Calculated properties

r²SCAN run on B₂Fe₄MnP [I4/mcm] finished: bulk modulus = 193 GPa
r²SCAN run on N₆NbTaZr₄ [R3m] finished: bulk modulus = 284 GPa
r²SCAN+U run on FeGaNiO₅Zn [P3m1] finished: bulk modulus = 177 GPa
r²SCAN run on BaGeIrO₆ [P312] finished: bulk modulus = 106 GPa
r²SCAN run on N₄Zr₃ [Cmcm] finished: bulk modulus = 234 GPa; vs measured: N4Zr3 (cubic (c-N4Zr3), I-43d): bulk modulus 219 GPa
r²SCAN run on Al₂Fe₅Os [Immm] finished: bulk modulus = 182 GPa
r²SCAN run on C₆Ti [R-3m] finished: bulk modulus = 234 GPa
r²SCAN+U run on MnO₂Ti [I4₁/amd] finished: bulk modulus = 163 GPa
r²SCAN run on O₈Pb₃Ru₂ [C2] finished: bulk modulus = 96 GPa
r²SCAN run on GaPtSi [P4/nmm] finished: bulk modulus = 143 GPa
r²SCAN run on Al₂CaP₂Te [R3m] finished: bulk modulus = 65 GPa
r²SCAN run on CoFePd₃Sn₄Ti₄ [P4₂mc] finished: bulk modulus = 130 GPa
r²SCAN run on CaH₁₂Ru₂Sr₃ [P-4m2] finished: bulk modulus = 54 GPa
r²SCAN+U run on CuSnO3 [Cc] finished: bulk modulus = 182 GPa
r²SCAN run on Be₃N₆P₂Zn [P1] finished: bulk modulus = 216 GPa
r²SCAN run on alpha-quartz O₂Si finished: bulk modulus = 38 GPa; vs measured: bulk modulus 36 GPa (quartz, 298 K)
r²SCAN run on LuMn₁₂Nb₂Ti₃ [Cm] finished: bulk modulus = 74 GPa
r²SCAN run on HfCuSi [Pnma] finished: bulk modulus = 165 GPa
r²SCAN+rVV10 run on As₂Ba₄Te [Pnma] finished: bulk modulus = 28 GPa
GGA-PBEsol run on Ca₃NiSi₆ [P-3m1] finished: bulk modulus = 75 GPa
r²SCAN run on CaMgMnN₂ [P3m1] finished: bulk modulus = 115 GPa
r²SCAN+rVV10 run on InSb [P-3m1] finished: bulk modulus = 44 GPa; vs measured: InSb (F-43m): bulk modulus 46.7 GPa
r²SCAN run on Co₃In₆Ni [Cm] finished: bulk modulus = 90 GPa
r²SCAN run on AsBaGeMnZn₂ [Cmcm] finished: bulk modulus = 52 GPa
r²SCAN run on GaLi₃P₂ [Cmce] finished: bulk modulus = 50 GPa
r²SCAN+rVV10 run on In₂MnSeTe₃ [Pmm2] finished: bulk modulus = 27 GPa
r²SCAN+U run on Mg₃O₈Ti₃ [C2/m] finished: bulk modulus = 161 GPa
r²SCAN+U run on Co₃Fe₇GeO₁₆Zn [P1] finished: bulk modulus = 188 GPa
GGA-PBEsol run on MgVN2 [R-3m] finished: bulk modulus = 223 GPa
r²SCAN+D4 run on guanajuatite (Bi₂Se₃) finished: bulk modulus = 34 GPa; vs measured: Bi2Se3 (rhombohedral tetradymite, R-3m): bulk modulus 53 GPa (300 K, high-pressure powder XRD)
r²SCAN run on AlCaMgNaO₁₂Si₄ [C2] finished: bulk modulus = 129 GPa
r²SCAN run on GeMn₆SiTi₄ [P-3m1] finished: bulk modulus = 102 GPa